Simulation summary

Ca3Ag2Ge2 (Pbcm) / DFT-r2SCAN / formation energy from the elements -0.53 eV per atom
RbZn2(BO3)Br2 (R32, no. 155) / DFT-HSE06 / computed smallest direct band-gap energy E_g,dir 5.37 eV / bandgap calculated with spin–orbit coupling (SOC) 5.37 eV; vs experiment: optical gap = 5.79 eV (UV absorption edge)
BaAg2SiTe2Se2 (Fmm2, no. 42) / r2SCAN+rVV10 shifted to the HSE06 gap / refractive index extrapolated to infinite wavelength 2.71 / high-frequency dielectric constant 7.32 / RI at 589 nm 3.05 / zero-frequency electronic birefringence Δn(0) 0.262 / birefringence at a wavelength of 589 nm 0.396 / direct absorption edge (α = 1 μm⁻¹) 2.21 eV
Ce5AmP6 (C2/m) / r2SCAN+rVV10 / max. atomic-sphere spin moment m_s 6.17 μB
Y4GeTe3 (I4/mmm, no. 139) / r2SCAN+rVV10 / Y 4d PDOS per atom integrated over occupied states 2.1 / Ge 4s PDOS per atom integrated over occupied states 1.4 / Ge 4s-band center vs. E_F (occupied states) -8.48 eV / Ge 4p PDOS per atom integrated over occupied states 3.3 / Ge 4p-band center vs. E_F (occupied states) -2.04 eV / Te 5s PDOS per atom integrated over occupied states 1.6
AuInO2 (R-3m, no. 166) / DFT-r2SCAN / computed smallest direct band-gap energy E_g,dir 1.38 eV / bandgap calculated with spin–orbit coupling (SOC) 0.20 eV
La2C2Se (C2/c, no. 15) / DFT-r2SCAN / ε″ (interband, 0.5 eV) 61 / ε″ (interband, 0.75 eV) 14 / ε″ (interband, 1 eV) 11 / ε″ (interband, 1.25 eV) 11 / ε″ (interband, 1.5 eV) 12 / ε″ (interband, 2 eV) 7.7
pentaniobium trisilicide (I4/mcm, no. 140) / DFT-r2SCAN / 400–700 nm absorption cross section per volume of a sphere in water in the small-particle limit 14 μm²/μm³ / 700–1350 nm absorption cross section per volume of a sphere in water in the small-particle limit 5.0 μm²/μm³
Nb4Rh5Ir (P-1) / DFT-r2SCAN / bare plasma frequency ω_pl 3.77 eV / Fermi-surface rms average of v_F 3.43 ×10⁵ m/s / λ × ρ_0 13.3 ×10⁻¹⁶ Ω m² / smallest intraband plasma frequency 3.36 eV / Drude plasma energy (maximum over directions) 4.26 eV / product of resistivity and electron mean free path along the most favourable axis 10.7 ×10⁻¹⁶ Ω m²
C11H11IN2O2 (P-1) / r2SCAN+rVV10 / effective mass of holes at an angle of 24° to [01−1] 1.3 m_0 / hole effective mass at 29 degrees from the direction perpendicular to the bc plane 6.2 m_0
V4Ru5Cu (P4/mmm, no. 123) / DFT-r2SCAN / magnetic moment 0.11 μ_B/atom
Mg4CoIn (Immm) / DFT-r2SCAN / bulk modulus 48 GPa